First-principles data

crystal & symmetry & case & lab value & functional & volume [Å³ per atom] \\
\hline
ZnGe₂HfO₅ & P3m1 & - & - & rev-vdW-DF2 & 15 \\
ScNaF4 & R-3m & +0.8% uniaxial strain along [0001] & unstrained ScNaF4 (P31): volume 12.50 Å³/atom (293 K, diffraction) & PBE & 13 \\
Ru₂GeSi & Fm-3m & - & - & SevenNet-l3i5 (machine-learned potential) & 13 \\
ReMoO6 & P4/mmm & - & - & PET-MAD-S 1.6 (machine-learned potential) & 13 \\
MnFe3 & C2/m & - & - & MACE-MPA-0 (machine-learned potential) & 11 \\
cubic BaTiO₃ & - & - & volume 12.87 Å³/atom (diffraction) & WC & 13 \\
SnBr2 & Pnma & - & - & rev-vdW-DF2 & 30 \\
Nb₄FeSi & P4/mcc & - & - & LDA & 15 \\
Pb₂HfTiO₆ & I4mm & - & - & PBEsol & 13 \\
hexagonal close-packed Al & - & - & Al (Fm-3m): volume 16.60 Å³/atom (diffraction) & MEAM (force field) & 17 \\
Ta5W2C7 & R-3m & -1% uniaxial strain along [1-100] & - & PBE & 11 \\
Mn3Ni3AsP2 & P-6 & +1.2% biaxial strain in the (0001) plane & - & PBEsol & 12 \\